Computed values

NaLiN2O6 (R-3, rhombohedral), Ca dopant on a Li site, 1 in 4; PBE; energy of substitution: -0.96 eV
Ti-Ta-Mo compound Ti2TaMo3 (Cmmm, orthorhombic), (010) surface plane, 4.6 Å film; EAM (force field); E_surf: 1.88 J/m2
MgPbSSe (R3m, rhombohedral); PBE0@PBE; computed band gap: 1.89 eV
Co-Ag compound CoAg (R-3m, rhombohedral), (11-20) surface plane, 8.1 Å film; PET-OMat-S (machine-learned potential); E_surf: 1.01 J/m2
wurtzite gallium monophosphide (P6_3mc, hexagonal); PBEsol; a: 3.833 angstrom; c lattice constant: 6.319 angstrom; mass per unit volume: 4.160 g/cm³; mean nearest-neighbour (NN) spacing: 2.352 angstrom; average distance between P and its 4 nearest neighbours: 2.355 angstrom; vs lab value: GaP (P63mc): a = 3.842, c = 6.335 Å (nanostructure, synchrotron X-ray diffraction); GaP (zincblende, F-43m): density = 4.13 g/cm³ (300 K)
In2NAs(11-20) slab (P3m1, trigonal), 5.9 Å film; PBE; E_surf: 0.36 J/m2
Sr2MgB2S6(100) slab (C2/m, monoclinic), 14.5 Å film; HSE06@PBE; ionisation energy: 5.12 eV
NbS2 (P63/mmc), sheet, 1 layer; LDA+SOC; average DOS within approximately ±0.2 eV of the Fermi level: 0.854 states/eV per atom
eta-Hf3N2 (R-3m, rhombohedral), Zr dopant on a Hf site (3-fold site), 1 in 21; PBE; average DOS within approximately ±0.4 eV of the Fermi level: 0.372 states/eV per atom
tantalum molybdenum nitride (TaMoN2) (P-3m1, trigonal), (10-10) surface plane, 7.5 Å film; PET-MAD-S 1.6 (machine-learned potential); E_surf: 2.13 J/m2
Mo3ReS5Te2Se (Pm); r2SCAN (remark: doubtful); average DOS within approximately ±0.4 eV of the Fermi level: 0.312 states/eV per atom
BaZrPI(11-20) slab (R3m, rhombohedral), 8.1 Å film; PBE; work function φ: 2.22 eV